First-principles data

According to HSE12, the EuZnSbF (100) surface (space group #129) (8.5 Å thin film) has a computed E_gap of 1.20 eV.
At the DFT-HSE06 level, the La8AgCu2 (010) surface (space group #12) (7.7 Å thin film) shows a computed E_gap of 0.00 eV.
At the DFT-HSE06 level, Zr4Cu4AlGa3 (space group #215) shows a computed E_gap of 0.00 eV.
According to DFT-r2SCAN, Ta4VS8 (space group #8) (remark: doubtful: the gap is so narrow that the bands may be crossed or inverted) has a computed E_gap of 0.11 eV.
At the rVV10 level, NbV2S6 (space group #8) shows a computed E_gap of 0.00 eV.
At the DFT-PBEsol level, the RhPt3 (100) surface (space group #139) (9.7 Å thin film) shows a computed E_gap of 0.00 eV.
According to EV93, SrLa2Al2Ge4 (space group #8) has a computed E_gap of 0.00 eV.
At the DFT-PBEsol level, the Pd2Sn4Sb (10-11) surface (space group #166) (7.7 Å thin film) shows a computed E_gap of 0.00 eV.
According to PBEsol+DMFT, MgNi2Al (space group #225) has a computed E_gap of 0.00 eV.
At the DFT-HSE06 level, the LaRuCo2 (11-20) surface (space group #160) (6.2 Å thin film) shows a computed E_gap of 0.00 eV.
According to DFT-r2SCAN, the SrMg4 (110) surface (space group #87) (15.2 Å thin film) has a computed E_gap of 0.00 eV.
According to DFT-PBEsol, zinc-blende BeSe (space group F-43m) has a computed E_gap of 2.47 eV. Experimentally, it has a band gap of 4.2 eV.
According to HISS, the (001) surface of Ba2PbF6 (space group Immm) (12.8 Å film) has a computed E_gap of 6.28 eV.
At the DFT-HSE06 level, the TaNi5 (100) surface (space group #65) (5.4 Å thin film) shows a computed E_gap of 0.00 eV.
At the HSE12 level, AgF (silver fluoride) (space group #194) shows a computed E_gap of 2.06 eV. As measured, AgF (Fm-3m) has a band gap of 2.8 eV (4.8 K).
According to HISS, a (010) film of MgCdZnTe3 (about 9 Å thick (on the ordered crystal's own axes)) has a computed E_gap of 3.16 eV.
At the DFT-HSE06 level, Ca5Mg (space group P4/mmm) shows a computed E_gap of 0.00 eV.
According to HSEsol, the MgCd2Hg2S5 (100) surface (space group #44) (4.1 Å thin film) has a computed E_gap of 2.50 eV.
According to DFT-HSE06, the MnNi4Ge (100) surface (space group #12) (7.5 Å thin film) has a computed E_gap of 0.00 eV.
At the HSEsol level, the (001) surface of PdNi4Cu4 (space group I4/mmm) (5.3 Å film) shows a computed E_gap of 0.00 eV.
According to DFT-r2SCAN, the PtIn5 (100) surface (space group #11) (8.3 Å thin film) has a computed E_gap of 0.00 eV.
According to rev-vdW-DF2, Bi8Te3SeS2 (space group Pm) has a computed E_gap of 0.00 eV.
According to DFT-r2SCAN, the Pd5AuAl6 (001) surface (space group #10) (6.5 Å thin film) has a computed E_gap of 0.00 eV.
At the SOGGA level, the WRh2 (010) surface (space group #62) (8.7 Å thin film) shows a computed E_gap of 0.00 eV.